## cubic Ag4GdLi3 (Im-3m)
LAK results
spin polarization P close to the Fermi level: 24.54 %
largest atomic spin magnetic moment: 6.906 Bohr magnetons

## hexagonal AgNi(11-20) surface (P-6m2), 8.2 Å thick film
PBE results
remark: doubtful
spin polarization P close to the Fermi level: -61.67 %

## Ni (Fm-3m), (001) surface, 21.1 Å film
r2SCAN results
spin polarization P close to the Fermi level: -77.24 %
largest atomic spin magnetic moment: 0.870 Bohr magnetons

## monoclinic Cu2NiPt (Cm)
r2SCAN results
remark: doubtful
spin polarization P close to the Fermi level: -50.62 %

## cubic manganese monogermanide (MnGe) (P213)
PBEsol results
spin polarization P close to the Fermi level: 7.22 %
largest atomic spin magnetic moment: 1.908 Bohr magnetons
measured: ordered moment = 1.83 μB (B20 cubic, for Mn, 10 K, neutron powder diffraction)

## L10 FePt (P4/mmm), (110) surface, 7.6 Å film
LDA results
remark: doubtful
spin polarization P close to the Fermi level: -46.22 %

## hexagonal MnNiP (P-62m), Cu_Ni center, x_Cu = 11.1%
PBEsol results
remark: doubtful: the average over energy may be far from the value at the Fermi level itself, and can even change the other way
spin polarization P close to the Fermi level: -46.75 %

## CoFe (P-6m2), (11-20) surface, 7.5 Å film
PBE results
remark: doubtful
spin polarization P close to the Fermi level: -72.47 %